At the HSE06 with spin-orbit coupling level, CdSnS2 (space group R-3m) shows a calculated band-gap energy of 0.82 eV.
According to r2SCAN+rVV10, TiNF (space group Pmmn) has an E_exfol of 24.4 meV/Å².
According to DFT (r2SCAN), Fe2S3 (space group Imm2) has a calculated smallest direct band-gap energy Eg,dir of 1.01 eV.
According to hybrid DFT (HSE06), ZnMoN2 (space group P63/mmc) has a calculated band-gap energy of 0.98 eV.
According to r2SCAN+U, Na5Fe3O8 (space group C2/m) (remark: the magnetic order is undecided) has a magnetic moment per atom of 0.00 μB per atom.
At the hybrid DFT (HSE06) level, KIOF4 (space group P21/m) shows a calculated band-gap energy of 6.70 eV.
According to DFT (r2SCAN), Ca2MgSi2O7 (space group P-1) has a magnetic moment per atom of 0.00 μB per atom.
According to the learned potential PET-OMATPES, at its own relaxed structure and not DFT's, NiRuP (space group P4/nmm) has an equilibrium volume predicted by a machine-learned interatomic potential of 11.75 Å^3/atom, a formation energy (MLIP relaxation, no DFT) of -0.487 eV per atom and an energy above hull after MLIP-only relaxation of 113 meV per atom.
According to r2SCAN+rVV10, BaSrAl8Te14 (space group Pm) has a density ρ of 4.58 g/cc, an E_compound − E_competing phases of 45 meV per atom and an energy of cohesion of 3.66 eV per atom.
According to DFT (r2SCAN), Cs2AgF5 (space group P4/mmm) has a cell volume per atom of 22.7 Å^3/atom.
According to r2SCAN+rVV10, Tl2SnTe2 (space group Cm) (non-spin-polarized) has a density ρ of 7.86 g/cc and an energy of cohesion of 2.93 eV per atom.
According to r2SCAN+rVV10, CrWF6 (space group R-3) has a largest site-resolved magnetic moment of 2.62 μ_B, a Js of 0.71 T and an energy of the lowest non-ferromagnetic order relative to the ferromagnetic state of 15.4 meV per magnetic atom.
At the hybrid DFT (HSE06) level, CaBiO2Br (space group P21/m) shows a calculated band-gap energy of 4.21 eV.
According to DFT (r2SCAN), BaFeMo2O8 (space group P-3m1) has a calculated smallest direct band-gap energy Eg,dir of 0.52 eV.
At the r2SCAN+rVV10 level, NaGdF4 (space group P3) shows a largest site-resolved magnetic moment of 6.89 μ_B, a Js of 0.37 T and an energy of the lowest non-ferromagnetic order relative to the ferromagnetic state of 0.0 meV per magnetic atom.
Experimentally, BaBe(PO4)F (babefphite, P1) has a density of 4.325 g/cm³ (calculated from cell, X-ray cell). According to DFT (r2SCAN), BaBe(PO4)F (space group Cc) has a density ρ of 4.34 g/cc, an E_compound − E_competing phases of -19 meV per atom and an energy of cohesion of 5.85 eV per atom.
According to r2SCAN+rVV10, K2HgPb4 (space group I-42m) has a density ρ of 6.86 g/cc, an E_compound − E_competing phases of 149 meV per atom and an energy of cohesion of 2.23 eV per atom.
According to r2SCAN+U, CoVF8 (space group C2/c) has a cell volume per atom of 14.8 Å^3/atom.
According to DFT (r2SCAN), U2Mn (space group P6/mmm) has a magnetic moment per atom of 0.61 μB per atom.
According to r2SCAN, with faces that PET-OMat relaxed and DFT didn't, Ba4Gd2Co2O11 (space group C2) has a formation energy of a 5 nm nanoparticle (slabs relaxed with an MLIP only) of -2.538 eV per atom.
According to DFT (r2SCAN), Ni5Pd6S2 (space group I-4m2) has a heat of formation of -0.11 eV per atom.
Experiment gives CaMnO3 (Pnma) a formation enthalpy of -2.566 eV/atom (powder). According to a learned potential, on a structure that the potential relaxed and DFT didn't, CaMnO3 (space group Fddd) has a volume of the MLFF-optimized structure without DFT optimization of 11.85 Å^3/atom, a MLIP formation energy (MLIP-relaxed structure, no DFT relaxation) of -2.363 eV per atom and a ML-potential decomposition energy (negative if stable, structure relaxed by the potential and not by DFT) of 189 meV per atom.
At the DFT (PBE) level, NaGdPb (space group P63/mmc) shows a largest site-resolved magnetic moment of 7.12 μ_B, a Js of 0.00 T, an absolute spin polarisation at the Fermi level of 0.0 % and an energy of the lowest non-ferromagnetic order relative to the ferromagnetic state of -3 meV per magnetic atom.
At the DFT (r2SCAN) level, Lu2Hf4O11 (space group Cm) shows a magnetic moment per atom of 0.00 μB per atom.